Simulation summary

Compound & Space group & Case & Functional & Remark & Result & measured \\
\hline
ZrSiN$_{2}$ & Pmmn & - & PBE & - & density 6.064 g/cm^3; ⟨d$_{NN}$⟩ 1.977 angstrom; unit-cell parameter a 2.793 angstrom; b-axis lattice constant 4.482 angstrom; c-axis lattice parameter 6.446 angstrom; average Si-site bond length (6 nearest neighbors) 2.000 angstrom & - \\
Al$_{11}$RuTa$_{4}$ & C222 & - & MACE-MPA-0 (machine-learned potential) & - & lowest optical-branch frequency at the BZ center (negative for an imaginary mode) 58.11 1/cm & - \\
Ni$_{8}$GeSi$_{7}$ & Pm & biaxial ε$_{∥}$ = +3%, (100) plane & GFN1-xTB (tight binding) & doubtful: it relaxed to a cell whose proportions differ from the given one's by over 8% & volume per atom 14.2 Å^3/atom & - \\
niobium diarsenide & I4/mmm & - & r2SCAN+rVV10 & doubtful & mean Fermi velocity ⟨v$_{F}$⟩ 8.407 10⁵ m/s & - \\
InZn$_{2}$AgS$_{4}$ & I$\bar{4}$2m & - & SevenNet-0 (machine-learned potential) & without LO-TO splitting & ω$_{max}$(Γ) 293 1/cm & - \\
Zr2Ti2NbN5 & Immm & -1.5% biaxial strain in the (100) plane & MACE-MPA-0 (machine-learned potential) & - & volume per atom 10.9 Å^3/atom & - \\
Ga$_{4}$B$_{3}$P$_{7}$ & Cm & uniaxially strained by +3% along [001] & HSE06@PBE & - & computed band gap 1.34 eV & - \\
NbNaSeS & P$\bar{6}$m2 & uniaxially strained by -1.5% along [0001] & HSE06 & doubtful: the step to a band edge, which was taken from another method's bands, may not hold here & computed band gap 1.12 eV & - \\
InTlZn$_{4}$Sr$_{2}$ & R$\bar{3}$m & - & PBE+D3 & - & ΔE$_{f}$ -0.19 eV per atom & - \\
NbZrSr$_{2}$O$_{6}$ & P4/mmm & - & SCAN & doubtful: it includes the strain energy of another functional's geometry & ΔE$_{f}$ -3.32 eV per atom & - \\
Sn$_{3}$Se$_{2}$Te & P$\bar{3}$m1 & - & rSCAN & doubtful & arithmetic mean of the Voigt and Reuss shear moduli 31.59 GPa; Young's modulus (Voigt–Reuss–Hill average) 78.37 GPa; elastic stiffness c11 90.67 GPa; elastic stiffness c12 24.94 GPa; elastic stiffness c13 36.64 GPa; elastic stiffness c33 75.13 GPa & - \\
NbW2Mo & Pmmm & -0.5% biaxial strain in the (001) plane & PW91 & - & N(E) within ~0.2 eV of E$_{F}$ 0.439 states/eV per atom; mean Fermi velocity ⟨v$_{F}$⟩ 7.464 10⁵ m/s & - \\
Ga$_{3}$P$_{2}$As & P3m1 & biaxial ε$_{∥}$ = -0.8%, (0001) plane & PBE+D3 & - & CBM effective mass 0.20 m_e & - \\
indium bismuthide & R$\bar{3}$m & - & PET-OMat-S (machine-learned potential) & - & volume per atom 30.5 Å^3/atom & InBi (P4/nmm): volume 29.88 Å³/atom (diffraction) \\
nickel antimonide & Fm$\bar{3}$m & - & PBEsol & - & ΔE$_{f}$ 0.14 eV per atom & NiSb (P63/mmc): formation enthalpy -20 kcal/mol (298 K) \\
Al$_{2}$Ga$_{4}$SbPAs$_{4}$ & C2 & biaxial ε$_{∥}$ = -1%, (001) plane & PBEsol & - & harmonic average of the effective mass of holes over crystal directions 0.127 m_e; energy relative to the unstrained structure 1.709 meV atom⁻¹; average in-plane normal stress (+ tensile, − compressive) -1.126 GPa & - \\
AsAl2BN4 & Cm & at 6 GPa & PBEsol & - & maximum distance from Al to its first-shell neighbors 1.913 angstrom; volume change -2.992 % & - \\
Al$_{5}$InN$_{6}$ & Cm & uniaxially strained by -0.5% along [100] & PBEsol & - & maximum distance from N to its first-shell neighbors 2.143 angstrom; average Poisson strain 0.135 % & - \\
Nb$_{2}$Zr$_{2}$HfN$_{5}$ & I4mm & under 20 GPa & PBE & - & computed band gap 0.00 eV & - \\
Ni8CO & P4/mmm & - & PBEsol & - & N(E) within ~0.2 eV of E$_{F}$ 1.341 states/eV per atom; spin polarisation near the Fermi level -41.39 %; largest local magnetic moment (spin contribution) 0.642 μ_B & - \\
PtTiTe$_{4}$ & P2/m & under 4 GPa & PBE+D3(BJ) & - & N(E) within ~0.2 eV of E$_{F}$ 0.595 states/eV per atom & - \\
SnSi$_{2}$O$_{6}$ & C2 & - & r2SCAN & doubtful & harmonic average of the effective mass of holes over crystal directions 3.073 m_e & - \\
alpha-zirconium nitride chloride & - & - & vdW-DF2 & - & harmonic average of the effective mass of holes over crystal directions 0.740 m_e & - \\
MnGa$_{2}$Si & Fm$\bar{3}$m & - & PBEsol & not the ground state & lowest optical-branch frequency at the BZ center (negative for an imaginary mode) -72.64 1/cm & - \\
Sr$_{3}$PCl$_{3}$ & Pm$\bar{3}$m & fixed Ca$_{3}$PCl$_{3}$ cell & PBE0 & - & computed minimum direct energy gap 2.491 eV & - \\
Ti$_{4}$CN$_{3}$ & Pmmm & biaxial ε$_{∥}$ = -2%, (010) plane & LDA & - & maximum distance from C to its first-shell neighbors 2.115 angstrom; ε$_{⊥}$ (normal to the (010) plane) 1.024 % & - \\
WNbO$_{5}$ & I4mm & - & SevenNet-l3i5 (machine-learned potential) & without LO-TO splitting & ω$_{max}$(Γ) 800 1/cm & - \\
Sn$_{2}$S$_{3}$Se & Pmc2$_{1}$ & - & HSE06@PBE & - & computed band gap 1.39 eV & - \\
Ga$_{4}$P$_{3}$As & Amm2 & - & r2SCAN & - & volume per atom 20.8 Å^3/atom & - \\
PbVAs$_{2}$Cl$_{2}$ & P2/m & under 0.5 GPa & r2SCAN+rVV10 & - & computed band gap 0.00 eV & - \\
Ni$_{3}$PdFe$_{2}$Mn$_{2}$ & P4mm & under uniaxial strain of +1.5% in the [001] direction, other dimensions fixed & PBEsol & - & ⟨d$_{NN}$⟩ 2.513 angstrom; min. Fe–1NN distance 2.482 angstrom; maximum distance from Fe to its first-shell neighbors 2.657 angstrom & - \\
FeCrAs$_{2}$ & P$\bar{3}$m1 & - & MACE-MPA-0 (machine-learned potential) & doubtful: it relaxed to a cell whose proportions differ from the given one's by over 8% & elastic stiffness c44 119.7 GPa; Poisson's ratio (Voigt–Reuss–Hill average) 0.278; polycrystalline longitudinal elastic wave velocity v$_{l}$ 4.611 km s⁻¹; polycrystalline transverse sound velocity 2.556 km s⁻¹; θ$_{D}$ from the mean sound velocity 343.2 K & - \\